Calculated properties

Rb2CuAuI6 (space group I4/mmm); TPSS (remark: doubtful: it includes the strain energy of another functional's geometry); ΔHf -0.7 eV atom⁻¹
rock-salt GaTe (space group Fm-3m), Zn substituting for Ga, 1 in 27; HSE (remark: doubtful); substitution energy E_sub -0.4 eV
Ba2Si (dibarium silicide) (space group Pnma, no. 62), (010) face, slab thickness = 13.2 Å; r2SCAN+SOC (remark: doubtful: it includes the strain energy of another functional's geometry); E_surf 0.5 J m⁻²
CaY2Cu2Al7 (space group C2/m); r²SCAN; a-axis length 9.550 Å; cell parameter along the b axis 5.514 Å; length of lattice vector c 9.035 Å
C6Ge5Si3 (space group Cm, no. 8), As replacing Si (As_Si) (site 3 of 3), 1 out of 9; GGA-PBEsol; density of states within about 0.4 eV of the Fermi energy 0.146 states/eV per atom
Sr6RhSb2, (10-10) film, about 8 Å thick (on the ordered crystal's own axes), with Na for the outermost Sr; PBEsol+D3(BJ)-ATM; workfunction 2.6 eV
Ni4Rh (space group I4/mmm, no. 139); optPBE-vdW; density of states within about 0.2 eV of the Fermi energy 1.679 states/eV per atom; electron spin polarization in an energy window around EF -49.96 %; maximum spin magnetic moment on a single atom 0.631 μ_B
zircon-type scandium vanadate, In replacing Sc (In_Sc), 1 out of 8; r²SCAN; theoretical maximum gap around the Fermi energy 3.067 eV; theoretical HOMO-LUMO gap 3.067 eV; vs experiment: undoped ScVO4 (I41/amd): optical gap = 3.49 eV (77 K, lowest band of the luminescence excitation spectrum)